[HSE06] SrLa4Ag5, (110)-oriented film, t ≈ 8 Å, outermost Ag atoms replaced with Zn: calculated E_g = 0.00 eV
[HISS] BaCa2P2 in P-3m1, no. 164, (10-11) facet, d_slab = 3.6 Å: EA = 1.66 eV
[r2SCAN+rVV10] Zr2S3Se in C2/m, no. 12, isolated sheet, 1-layer-thick film: ionisation energy = 6.45 eV; vs experimental value: ZrS1.5Se0.5 (alloy, P-3m1): ionisation energy = 6.74 eV ((001) face, photoemission threshold)
[PET-OMAD-S (machine-learned potential)] AgAu3Sn in C2/c, no. 15, neutral Sn vacancy (VSn), 30 atoms per supercell, pure elements as reference: defect formation energy = 1.13 eV
[PBEsol] Fe2Pd5 in C2/c, no. 15, (001) facet, d_slab = 10.5 Å: vacuum work function = 4.70 eV
[PBEsol] Ni6AuAg3In2 in P3m1, no. 156, neutral Au-on-In antisite defect (AuIn) (13-fold site), 36 atoms per supercell, pure elements as reference: defect formation energy = 0.44 eV
[HSE06] LaSc2Ni in P4/mmm, no. 123, (110) facet, d_slab = 11.4 Å (remark: doubtful: it includes the strain energy of another functional's geometry): surface energy σ = 0.96 J m⁻²
[HSE06] Co2GaGe2 in P-3m1, no. 164: calculated E_g = 0.00 eV